DFT results

## ScHo3O6 (R-3)
G0W0 from r²SCAN results
remark: 4f levels left out
calculated E_g^G₀W₀: 6.71 eV

## mazorite (Ba3P2O8), atoms: as cut
G0W0 from r²SCAN results
calculated E_g^G₀W₀: 8.28 eV

## Pt2KS3 (P-3m1)
G0W0 from r²SCAN results
calculated E_g^G₀W₀: 2.24 eV

## AlBe4Ir (F-43m)
G0W0 from r²SCAN results
calculated E_g^G₀W₀: 1.12 eV

## SbB3O6 (C2)
G0W0 from r²SCAN results
calculated E_g^G₀W₀: 6.56 eV

## AlYSe3 (Cmc21)
G0W0 from r²SCAN results
calculated E_g^G₀W₀: 3.37 eV

## C6Te2F12 (P21/c)
G0W0 from r²SCAN results
calculated E_g^G₀W₀: 4.83 eV

## ZnNa2Br4 (Pnma)
G0W0 from r²SCAN results
calculated E_g^G₀W₀: 6.66 eV

## PbCaTe2 (R-3m), against: Si
G0W0 from r²SCAN results
calculated E_g^G₀W₀: 2.36 eV

## Bi4As2Se3 (P-3m1)
G0W0 from r²SCAN results
calculated E_g^G₀W₀: 0.59 eV

## pyrochlore Ti2Y2O7
G0W0 from r²SCAN results
calculated E_g^G₀W₀: 4.83 eV

## Cd3Li2O4 (R-3m), against: water
G0W0 from r²SCAN results
calculated E_g^G₀W₀: 2.06 eV

## Al2GeSe (I-42d)
G0W0 from r²SCAN results
calculated E_g^G₀W₀: 2.10 eV

## Sm2BaSe4 (Pnma)
G0W0 from r²SCAN results
remark: 4f levels left out
calculated E_g^G₀W₀: 2.69 eV

## ordered Ba0.75Sr0.25ZrO3 (I4/mmm)
G0W0 from r²SCAN results
calculated E_g^G₀W₀: 5.21 eV

## Bi2Te2S (Pnma)
G0W0 from r²SCAN results
calculated E_g^G₀W₀: 1.00 eV
measured: Bi2Te2S (R-3m): band gap = 0.22 eV (polycrystal, from the Seebeck coefficient against temperature)